DFT results

crystal & space group & system & experiment & method & remark & result \\
\hline
Ta-Nb-Mo-Al compound TaNb4MoAl2 & P-4m2 & - & - & r²SCAN+rVV10 & - & magnetic moment 0.00 μB per atom \\
LiMnTiCl6 & P312 & - & - & r²SCAN+U+rVV10 & - & density 2.70 g/cm3 \\
lanthanum platinum silicide LaPt2Si & Cmcm & compare: mixture & - & RPBE against the same mixture & - & RPBE formation energy with respect to the mixture of competing phases -34 meV atom⁻¹ \\
potassium gold sulfide K2Au4S3 & I-42m & - & - & HSE06 hybrid DFT & - & calculated bandgap 3.27 eV \\
lithium calcium germanide Li2CaGe & Pmmn & - & - & r2SCAN meta-GGA & - & volume 21.0 Å³/atom \\
terbium tungsten boride Tb2WB6 & P6/mmm & - & - & DFT (PBE) & - & modulus of rigidity 180.6 GPa; Young's modulus E 421 GPa \\
RbGd3O4F2 & P-3 & - & - & r²SCAN+rVV10 & the magnetic order is undecided & maximum magnetic moment on an individual atom 6.89 μ_B; spontaneous magnetization 0.51 T; min(E_non-FM) − EFM -2 meV per magnetic atom \\
vanadium telluride V5Te4 & C2/m & - & - & r2SCAN meta-GGA & - & maximum magnetic moment on an individual atom 2.30 μ_B; spontaneous magnetization 0.17 T; magnitude of the spin polarization at the Fermi level 44 % \\
MoSi2N4 & P63/mmc & - & - & G₀W₀@r²SCAN & - & calculated minimum direct gap minus fundamental gap from G0W0, excluding exciton binding 0.38 eV \\
Hf-Zr-Os compound HfZrOs4 & P-3m1 & - & - & r2SCAN meta-GGA & - & magnetic moment 0.00 μB per atom \\
TlFeF4 & P21/c & - & - & DFT (PBE) & - & magnetic moment 0.00 μB per atom \\
Ge3SbI5 & P3m1 & - & - & HSE06 hybrid DFT & - & calculated bandgap 1.42 eV \\
Mg2SeBr2 & R-3m & - & - & HSE06+D3 & - & calculated min. direct gap 4.46 eV; density 4.15 g/cm3; formation energy with respect to competing phases 7 meV atom⁻¹ \\
BiOF & R-3m & - & BiOF (matlockite (PbFCl) type, P4/nmm): band gap 3.6 eV & HSE06 hybrid DFT & - & calculated bandgap 4.23 eV \\
HfGeO4 & I41/a & - & bulk modulus 242 GPa (high-pressure angle-dispersive powder X-ray diffraction) & r2SCAN meta-GGA & - & bulk elastic modulus 238 GPa \\
lithium iron scandium sulfide LiFeScS3 & P6_322 & - & - & r²SCAN+rVV10 & - & ΔEf -1.48 eV per atom \\
SiS2OF6 & P1 & - & - & r²SCAN+rVV10 & - & magnetic moment 0.00 μB per atom \\
strontium hafnium titanium oxide Sr2HfTiO6 & R32 & - & - & r2SCAN meta-GGA & - & ΔEf -3.54 eV per atom \\
TaNbBe4 & F-43m & - & - & r2SCAN meta-GGA & - & ΔEf -0.21 eV per atom \\
RbLaMg7As6 & R3 & - & - & r2SCAN meta-GGA & - & magnetic moment 0.00 μB per atom \\
rubidium cobalt oxide RbCoO2 & P4_12_12 & - & - & r²SCAN+U & - & magnetic moment 0.00 μB per atom \\
lutetium yttrium oxide LuYO3 & R-3 & - & - & DFT (PBE) & - & ΔEf -3.50 eV per atom \\
bismuth tungsten oxide Bi2WO6 & Aea2 & - & - & r²SCAN+rVV10 & - & calculated bandgap 2.36 eV \\
zinc manganese oxide ZnMn2O4 & I4_1/amd & - & - & r²SCAN+U & - & maximum magnetic moment on an individual atom 3.33 μ_B; spontaneous magnetization 0.00 T; min(E_non-FM) − EFM -44 meV per magnetic atom \\